DFT results

## ZrWC2 (space group P-6m2), (11-20) surface, 7.6 Å film
DFT-PBEsol results
N(E) within ~0.2 eV of E_F: 0.520 states/eV per atom

## PtTe(101̄1) surface (space group No. 166), d_slab = 13.5 Å
PW91 results
E_vac − E_F: 4.67 eV

## Ta₂ZnS₄ (space group No. 164)
MS2 results
remark: doubtful
N(E) within ~0.4 eV of E_F: 0.158 states/eV per atom

## HfZr₅N₆(010) surface (space group No. 12), d_slab = 9.6 Å
DFT-PBEsol results
mean nearest-neighbour (NN) spacing: 2.192 angstrom
vertical distance between the film's topmost and bottommost nuclei: 7.845 angstrom
minimum nearest-neighbour distance: 2.139 angstrom

## ordered CdSe₀.₂Te₀.₈ (space group No. 8), Zn(Cd) (site 1 of 5), 1 of 15 replaced
DFT-PBE results
calculated largest energy gap near the Fermi level: 0.361 eV
calculated HOMO-LUMO gap: 0.361 eV
observed: undoped CdSe0.2Te0.8 (alloy, F-43m): band gap = 1.43 eV (photoluminescence)

## epsilon-Ti₂N(001) surface (space group No. 136), d_slab = 4.5 Å
DFT (LDA) results
E_vac − E_F: 3.73 eV

## Na₂PdC₂ (space group No. 164), As(C), 1 of 12 replaced
DFT-PBEsol results
remark: doubtful
substitution energy: 1.76 eV

## KSnAs (space group P63mc), (10-10) surface, 3.6 Å film
DFT-r2SCAN results
mean nearest-neighbour (NN) spacing: 2.796 angstrom
vertical distance between the film's topmost and bottommost nuclei: 4.090 angstrom
minimum nearest-neighbour distance: 2.605 angstrom